Computed values

With HSE06, we obtain for Mo substituting for Ta in Ta2O5 [Cmmm] (25% Mo) (remark: doubtful) a calculated largest energy gap near the Fermi level of 1.062 eV. In experiments on undoped Ta2O5 (phase not stated), the band gap is 4.0 eV. Calculations on Se substituting for Po in tetragonal Cd2PoS [I-42d, #122] (1 in 8) with HSE06 yield a calculated largest energy gap near the Fermi level of 0.842 eV and a calculated HOMO-LUMO gap of 0.842 eV. Calculations on Ca4TiN4 [P-1] with optB88-vdW yield a calculated largest energy gap near the Fermi level of 1.616 eV and a calculated HOMO-LUMO gap of 1.616 eV. Calculations on a neutral vacant Se site in rhombohedral Cd2Mg2S3Se [R3m, #160] (32-atom cell) with HSE06 yield a calculated largest energy gap near the Fermi level of 1.934 eV and a calculated HOMO-LUMO gap of 1.934 eV. With HSE06+SOC, we obtain for a neutral C vacancy in HgZnC4N4Se4 [P1] (28-atom cell) a calculated largest energy gap near the Fermi level of 1.965 eV, a calculated HOMO-LUMO gap of 1.965 eV, a total spin magnetic moment of the cell of 1.992 μ_B, a largest atomic spin magnetic moment of 0.846 μ_B and a maximum absolute local orbital moment of 0.003 μ_B. With PBE0@PBE, we obtain for a neutral Pt vacancy in SnPtS4 [P3m1] (24-atom cell) (remark: doubtful) a calculated largest energy gap near the Fermi level of 1.885 eV and a calculated HOMO-LUMO gap of 1.885 eV. Calculations on pyrite-type GeN2 with HSE12s yield a calculated largest energy gap near the Fermi level of 4.357 eV and a calculated HOMO-LUMO gap of 4.357 eV. With r2SCAN, we obtain for a neutral He interstitial in RbC [Pnma] (32-atom cell) a calculated largest energy gap near the Fermi level of 3.942 eV and a calculated HOMO-LUMO gap of 3.942 eV. Calculations on Sb substituting for Te in tetragonal Ba2OTe [P4/nmm, #129] (12.5% Sb) with HSE06 yield a calculated largest energy gap near the Fermi level of 1.068 eV, a calculated HOMO-LUMO gap of 0.907 eV, a total spin magnetic moment of the cell of 1 μ_B and a largest atomic spin magnetic moment of 0.439 μ_B. In experiments on undoped Ba2OTe (P4/nmm), the band gap is 2.93 eV (single crystal, optical absorption edge). With LDA+U, we obtain for Ru substituting for Ga in delafossite CuGaO2 [R-3m, #166] (25% Ru) (remark: doubtful) a calculated largest energy gap near the Fermi level of 0.410 eV. As measured, undoped CuGaO2 (R-3m) has a band gap of 2.55 eV (powder, optical absorption). Calculations on V substituting for Ru in Ba2LaRuO6 [R-3] (1 in 4) with HSE06 (remark: not the ground state) yield a calculated largest energy gap near the Fermi level of 2.315 eV, a calculated HOMO-LUMO gap of 2.315 eV, a total spin magnetic moment of the cell of 9 μ_B and a largest atomic spin magnetic moment of 1.895 μ_B. Calculations on Al substituting for Sn in monoclinic strontium calcium tin telluride Sr2CaSnTe4 [P2/m, #10] (1 in 4) with GW (G0W0 from r2SCAN) (remark: doubtful) yield a calculated largest energy gap near the Fermi level of 0.706 eV. Calculations on neutral antisite Ni on the Cu sublattice (4-fold site) in monoclinic Cu2NiO5Si [C2/m, #12] (36-atom cell) with HSE06 (remark: doubtful) yield a calculated largest energy gap near the Fermi level of 3.014 eV, a calculated HOMO-LUMO gap of 3.014 eV, a total spin magnetic moment of the cell of 13 μ_B and a largest atomic spin magnetic moment of 1.735 μ_B. Calculations on tetragonal CdP2Si [I-42d, #122] with HSE06 yield a calculated largest energy gap near the Fermi level of 2.007 eV and a calculated HOMO-LUMO gap of 2.007 eV. When it is measured, the band gap is 2.2 eV (chalcopyrite, 0 K). Calculations on a neutral vacant Cd site (next to 2 Se and 2 Te) in orthorhombic Cd8SSe2Te5 [Pmm2, #25] (32-atom cell) with HSE06 (remark: doubtful: the moment doesn't fit the electron count, so bands are partly filled on this k-mesh) yield a calculated largest energy gap near the Fermi level of 0.869 eV, a calculated HOMO-LUMO gap of 0.000 eV, a total spin magnetic moment of the cell of 1.5 μ_B and a largest atomic spin magnetic moment of 0.399 μ_B. With AK13, we obtain for a neutral vacant N site in orthorhombic Al2NP [Pmn21, #31] (32-atom cell) a calculated largest energy gap near the Fermi level of 0.781 eV and a calculated HOMO-LUMO gap of 0.781 eV.